## Hg₂Zn₂O₂(SeO₄)₂·H₂O (Pbcm)
r²SCAN results
principal EFG component V_zz at the Zn site: -2.18 ×10²¹ V/m²
EFG asymmetry parameter η at the Zn site: 0.55
size of the Zn NMR quadrupolar coupling C_Q: 6.42 MHz
highest-frequency Zn NQR line: 1.83 MHz
principal EFG component V_zz at the H site: 2.97 ×10²¹ V/m²
EFG asymmetry parameter η at the H site: 0.10

## Y7FeCl12 (R-3)
r2SCAN+rVV10 results
electron eff. mass (ab plane): 8.6 mₑ
electron m* (∥ c): 17 mₑ

## Zn₅Pd₆Sb (Cmmm)
r²SCAN results
Pd 4d orbital occupancy per atom: 9.5
barycentre of the filled part of the Pd 4d band referenced to the Fermi energy: -3.41 eV
Zn 3d orbital occupancy per atom: 10
barycentre of the filled part of the Zn 3d band referenced to the Fermi energy: -7.62 eV
Sb 5s orbital occupancy per atom: 1.6
barycentre of the filled part of the Sb 5s band referenced to the Fermi energy: -10.29 eV

## PtRhZr (P6₃/mmc)
r²SCAN results
density of states at the Fermi level with spin-orbit coupling: 0.57 per eV per atom
SOC-corrected cohesive energy: 6.27 eV per atom

## TiMgO₃ perovskite (Pnma)
r²SCAN results
G-modulus: 117 GPa
Young's modulus: 295 GPa
ν: 0.26
mass per unit volume: 4.06 g cm⁻³
hydrostatic bulk modulus: 200 GPa
Ranganathan–Ostoja-Starzewski anisotropy index: 0.07
experiment: TiMgO3 (R-3): bulk modulus 161 GPa (single crystal, high-pressure single-crystal X-ray diffraction); TiMgO3 (rhombohedral, R-3): density 3.84 g/cm³

## AuPt₂LaSi (P4/nmm)
r²SCAN results
plasma frequency ω_p: 4.35 eV
rms Fermi velocity ⟨v_F²⟩^(1/2): 5.57 ×10⁵ m/s
λ × ρ_0: 15.3 ×10⁻¹⁶ Ω m²
min. plasma freq.: 3.67 eV
Drude plasma energy (maximum over directions): 4.65 eV
resistivity × MFP along the best axis: 12.8 ×10⁻¹⁶ Ω m²

## SrCa3Zn4 (P4/mmm)
r²SCAN results
average volume per atom: 26 Å^3/atom

## VCr2 (Cmcm)
r²SCAN results
stiffness matrix element C44: 119 GPa
stiffness matrix element C55: 59.6 GPa
stiffness matrix element C66: 74.0 GPa